Computed values

FePt4Pd4 (I4/mmm) was studied in GGA-PBEsol, where its volume per atom equals 14.5 Å³ per atom. hexagonal La$_{6}$CuPdAl$_{6}$Si$_{4}$ (#189) was studied in r²SCAN, where its volume per atom equals 22.2 Å³ per atom. triclinic C$_{16}$H$_{11}$ITe (#1) was studied in rVV10, where its volume per atom equals 12.0 Å³ per atom. Within DFT-LDA, orthorhombic thallium gold selenide TlAuSe (#63) is found to have a volume per atom of 26.6 Å³ per atom. rhombohedral potassium bismuth zirconium oxide KBiZr$_{2}$O$_{6}$ (#146) was studied in r²SCAN, where its volume per atom equals 14.4 Å³ per atom. Within rev-vdW-DF2, tetragonal selenious anhydride (SeO$_{2}$) (#141) is found to have a volume per atom of 13.2 Å³ per atom. When SeO2 (P42/mbc) is measured, the volume is 14.65 Å³/atom (173 K, diffraction). tetragonal Sc-Cu compound Sc$_{2}$Cu (#139) was studied in GGA-PBEsol, where its volume per atom equals 19.3 Å³ per atom. orthorhombic HfTaW$_{6}$S$_{12}$Se$_{4}$ (#44) (at a pressure of 1 GPa) was studied in r2SCAN+D3(BJ), where its volume per atom equals 18.8 Å³ per atom. orthorhombic C$_{4}$H$_{6}$I$_{2}$N$_{2}$Zn (#63) was studied in rVV10, where its volume per atom equals 16.8 Å³ per atom. When it is measured, the volume is 17.37 Å³/atom (220 K, diffraction). Within PET-OMAD-S (machine-learned potential), Sc5Ge3 (P63/mcm) is found to have a volume per atom of 19.5 Å³ per atom. Within BLYP, orthorhombic strontium silver tin sulfide SrAg$_{2}$SnS$_{4}$ (#23) is found to have a volume per atom of 27.7 Å³ per atom. Within GGA-PBEsol, tetragonal yttrium aluminum arsenide Y$_{4}$AlAs$_{5}$ (#87) is found to have a volume per atom of 22.9 Å³ per atom. Within GGA-PBEsol, rhombohedral Pt-Cu compound Pt$_{3}$Cu$_{4}$ (#160) (at a pressure of 6 GPa) is found to have a volume per atom of 12.8 Å³ per atom. triclinic C$_{12}$H$_{10}$Cl$_{2}$ZnN$_{2}$O$_{4}$ (#2) was studied in rVV10, where its volume per atom equals 10.4 Å³ per atom. Within OFR2, cubic elemental chromium (Cr) (#229) ((001) biaxial strain, ε = +1%) is found to have a volume per atom of 11.2 Å³ per atom. Experimentally, unstrained Cr (Im-3m) has a volume of 11.99 Å³/atom (diffraction). orthorhombic silver(I) dicyanamide (AgC$_{2}$N$_{3}$) (#62) was studied in GGA-PBEsol, where its volume per atom equals 15.0 Å³ per atom. Experimentally, it has a volume of 14.53 Å³/atom (diffraction). rhombohedral potassium lutetium sulfide (KLuS$_{2}$) (#166) was studied in PBEsol+D3, where its volume per atom equals 23.5 Å³ per atom. In the lab, it shows a volume of 24.61 Å³/atom (301 K, diffraction). chalcopyrite cadmium germanium diphosphide ((110) biaxial strain, ε = +0.8%) was studied in r²SCAN, where its volume per atom equals 22.7 Å³ per atom. Experiment gives unstrained CdGeP2 (I-42d) a volume of 22.15 Å³/atom (diffraction). Within GGA-PBEsol, CrCo2Ge (P4/mmm) is found to have a volume per atom of 11.4 Å³ per atom. Within GGA-PBEsol, monoclinic Bi$_{2}$Sb$_{2}$Se$_{3}$Te$_{3}$ (#6) is found to have a volume per atom of 29.1 Å³ per atom. Within r2SCAN+D3(BJ), monoclinic Ti$_{3}$Se$_{4}$Te$_{2}$ (#12) is found to have a volume per atom of 23.7 Å³ per atom. orthorhombic PbZn$_{3}$SSe$_{3}$ (#25) was studied in HSE, where its volume per atom equals 25.6 Å³ per atom. Within HSE06+D3, monoclinic C$_{10}$H$_{10}$Br$_{4}$N$_{2}$Pt (#12) is found to have a volume per atom of 12.8 Å³ per atom. tetragonal indium(II) selenide (InSe) (#92) was studied in r²SCAN, where its volume per atom equals 37.0 Å³ per atom.